Calculated properties

Q: What does AM05 give for quaternary Heusler MnCoNiSn?
A: The net magnetic moment is 1.17 μB per atom.
Experimentally, it has a saturation moment per atom of 1.2 μB (5 K, magnetisation isotherm to 50 kOe).

Task: estimate the r2SCAN+rVV10 result for cubic ZrMnCoGe (F-43m) (biaxially strained by +3% in the (001) plane) (remark: doubtful: the gap is so narrow that the bands may be crossed or inverted).
Answer: calculated smallest direct gap 0.323 eV

Task: estimate the SevenNet-0 (machine-learned potential) result for monoclinic YAl2GaN4 (Pm).
Answer: bulk modulus 149 GPa

Task: estimate the AM05 result for monoclinic RbBiCl3F (Cm) (remark: doubtful).
Answer: mean electron effective mass 0.83 electron masses

Task: estimate the PET-OMAD-S (machine-learned potential) result for tetragonal CaTi2Ga4 (I4/mmm).
Answer: shear modulus (Hill average) 46.35 GPa, Young's modulus (Hill average) 116.6 GPa, elastic constant C11 149.6 GPa, elastic constant C12 57.21 GPa, elastic constant C13 56.98 GPa and elastic constant C33 96.39 GPa

Task: estimate the r2SCAN meta-GGA result for orthorhombic LiGaSeS (I212121) (+1.5% (001) biaxial strain, out-of-plane dimension fixed).
Answer: calculated smallest direct gap 3.044 eV

Task: estimate the DFT-LDA result for Tl2FBr (R-3m) (on the lattice of Cs2FBr).
Answer: calculated band gap 2.28 eV

Task: estimate the GGA-PBEsol result for rhombohedral KErS2 (R-3m) (remark: not the ground state).
Answer: lowest optical phonon at the zone centre (negative if imaginary) 99.82 cm⁻¹

Task: estimate the vdW-DF2 result for orthorhombic TaWMo4 (Cmmm).
Answer: calculated band gap 0.00 eV

Task: estimate the PET-OMAD-S (machine-learned potential) result for YCu3P2 (P-3m1).
Answer: elastic constant C11 213.2 GPa, elastic constant C12 104.0 GPa, elastic constant C13 69.97 GPa, elastic constant C33 155.6 GPa and elastic constant C44 21.88 GPa

Q: What does HISS give for tetragonal Sr2NbO4 (I4/mmm) (at 5 GPa) (remark: without LO-TO splitting)?
A: The highest zone-center phonon frequency is 681 cm⁻¹.

Q: What does HSE06 hybrid DFT give for monoclinic Mg2La2Cu2Si3Ge (C2)?
A: The volume is 19.4 Å³ per atom.

Task: estimate the r2SCAN+D3(BJ) result for In2Al5P3As4 (R3m).
Answer: formation energy -0.54 eV per atom

Task: estimate the DFT-LDA result for Ir4Ni (I4/m).
Answer: density of states within about 0.4 eV of the Fermi level 1.179 states/eV per atom

Task: estimate the PET-OMat-S (machine-learned potential) result for rhombohedral BaCaSbBr (R-3m).
Answer: shear modulus (Hill average) 12.43 GPa, Young's modulus (Hill average) 32.25 GPa, elastic constant C11 44.62 GPa, elastic constant C12 23.88 GPa, elastic constant C13 18.69 GPa and elastic constant C33 31.98 GPa

Task: estimate the GGA-PBEsol result for tetragonal Ba2ZnTe2F2 (P-4m2) ([001]–[100] shear strain: +3.38%).
Answer: lowest optical phonon at the zone centre (negative if imaginary) 59.78 cm⁻¹, mean electronic relative permittivity 5.871 and long-wavelength refractive index (mean over directions) 2.423